Simulation summary

[AM05] IrLaSi3 [I4mm]: average volume per atom = 17.7 A^3/atom; vs experimental value: volume 17.99 Å³/atom (diffraction)
[PET-MAD-S 1.6 (machine-learned potential)] Al4AsP3 [P-43m]: frequency of the lowest Γ-point optical mode (negative values denote imaginary frequencies) = 125.8 1/cm
[GW (G0W0@PBE)] rock-salt NaF [Fm-3m]: theoretical E_gap = 10.42 eV; vs experimental value: band gap 11.0 eV
[SCAN] N2O3Ti3 [Cmc21] (remark: doubtful: it includes the strain energy of another functional's geometry): enthalpy of formation = -2.64 eV per atom
[PET-OMat-S (machine-learned potential)] GeIrRuSi [P21]: average volume per atom = 14.5 A^3/atom
[PBE+D3(BJ)] Ta4RuS8 [P-3m1], +1.5% biaxial strain in the (0001) plane: N(E) within ~0.4 eV of EF = 0.479 states/eV per atom, energy difference ΔE with respect to the unstrained lattice = 6.405 meV/atom, avg. in-plane stress (+ = tension) = 4.111 GPa
[PBEsol] Al4As3Sb [Cm], +3% (010) biaxial strain: longest As–X distance (X = first-shell neighbor) = 2.559 angstrom, lattice strain Δd/d0 of the (010) planes = -1.660 %
[LDA] KCaHfNbO6 [F-43m]: enthalpy of formation = -3.31 eV per atom
[PBE] cubic perovskite calcium hafnate [Pm-3m]: frequency of the lowest Γ-point optical mode (negative values denote imaginary frequencies) = -154.8 1/cm, average high-frequency dielectric constant = 4.420, zero-frequency electronic refractive index (directional average) = 2.102, birefringence n∥ − n⊥ relative to the optic axis = 0.000
[PBE+U] Mn2O14Pr3Sb3 [R-3m]: average volume per atom = 13.6 A^3/atom
[PET-OMat-S (machine-learned potential)] Ga4Mn3Ni9 [P4/mmm]: average volume per atom = 11.9 A^3/atom
[GLLB-SC] SSeW [P-3m1]: theoretical minimum direct energy gap = 1.237 eV; vs experimental value: SSeW (alloy, P63/mmc): optical gap 1.77 eV (1 layer, micro-photoluminescence peak)